GeHfO$_8$SiTi in I$\bar{4}$m2 was studied in DFT-PBEsol, where its a-axis length equals 6.489 Å, its length of lattice vector c equals 6.172 Å, its crystal density equals 5.815 g cm⁻³, its avg. NN distance r$_{NN}$ equals 1.775 Å, its shortest Ti–X distance (X in the first shell) equals 1.785 Å and its maximum first-shell Ti–neighbour separation r$_{max}$ equals 1.785 Å.
Within vdW-DF2, AgBi in P4/mmm is found to have an in-plane ρλ product of 10.53 10⁻¹⁶ Ω m² and a c-axis resistivity–mean free path product of 14.50 10⁻¹⁶ Ω m².
Within DFT-PBE, GeSi$_7$ in P$\bar{4}$m2 is found to have a computed energy gap of 0.56 eV.
AlGa$_2$Sb$_3$ in I$\bar{4}$m2 (+1.5% shear deformation between [110] and [001]) was studied in DFT-PBE (remark: doubtful: the gap is so narrow that the bands may be crossed or inverted), where its computed lowest direct band-gap energy E$_{dir}$ equals 0.094 eV.
cubic GeTe in Fm$\bar{3}$m was studied in revPBE, where its computed energy gap equals 0.40 eV. In the lab, GeTe (distorted rock salt, R3m) shows a band gap of 0.6 eV.
2H-Se$_2$W ([11$\bar{2}$0] axis strained uniaxially by +1%) was studied in PBE0, where its computed lowest direct band-gap energy E$_{dir}$ equals 2.669 eV. Experimentally, unstrained Se2W (2H, P63/mmc) has a smallest direct gap of 1.71 eV (77 K, A exciton transition energy, exciton binding not added).
Ca$_4$O$_6$Pd in R$\bar{3}$c (-3.6% equibiaxial strain in (0001), other strain components zero) was studied in DFT-r2SCAN, where its avg. NN distance r$_{NN}$ equals 2.131 Å, its shortest Pd–X distance (X in the first shell) equals 1.999 Å and its maximum first-shell Pd–neighbour separation r$_{max}$ equals 1.999 Å.
Within DFT-PBE, Li$_2$NiO$_8$W$_2$ in P$\bar{1}$ (+2% equibiaxial strain in (010), other strain components zero) is found to have an avg. NN distance r$_{NN}$ of 1.906 Å, a shortest W–X distance (X in the first shell) of 1.796 Å and a maximum first-shell W–neighbour separation r$_{max}$ of 2.309 Å.
O$_7$Sc$_3$Ta in C222$_1$ was studied in DFT-PBEsol, where its hole effective mass m$_h$* harmonically averaged over directions equals 1.875 mₑ.
Within DFT-PBEsol, NiAuSn8 in C222 (-0.75% uniaxial strain along [010]) is found to have a volume per atom of 23.4 Å³ per atom.
AlGa$_7$Pt$_4$ in Amm2 was studied in rSCAN, where its density of electronic states g(E) within roughly 0.4 eV on either side of the Fermi level equals 0.371 states/eV per atom.
Within DFT-PBE, O$_6$SnSrTiZr in F$\bar{4}$3m (remark: doubtful: it includes the strain energy of another functional's geometry) is found to have a ΔH$_f$ of -2.71 eV per atom.
hexagonal Pd$_2$Si (external pressure of 2.5 GPa) was studied in DFT-PBE, where its density of electronic states g(E) within roughly 0.2 eV on either side of the Fermi level equals 0.232 states/eV per atom.
Within AM05, CdMnO$_2$ in R$\bar{3}$m (-1.2% (0001) biaxial strain) (remark: doubtful) is found to have a density of electronic states g(E) within roughly 0.2 eV on either side of the Fermi level of 0.180 states/eV per atom and a spin polarization P close to the Fermi level of 84.26 %.
Within PBEsol0, ScAlIn2O6 in R3 (-4.5% uniaxial strain along [0001]) is found to have a computed lowest direct band-gap energy E$_{dir}$ of 4.845 eV.
CoGe$_7$Ni$_7$Si in Cm (+0.75% (100) biaxial strain) was studied in r²SCAN+rVV10 (remark: doubtful: the average over energy may be far from the value at the Fermi level itself, and can even change the other way), where its density of electronic states g(E) within roughly 0.4 eV on either side of the Fermi level equals 0.299 states/eV per atom.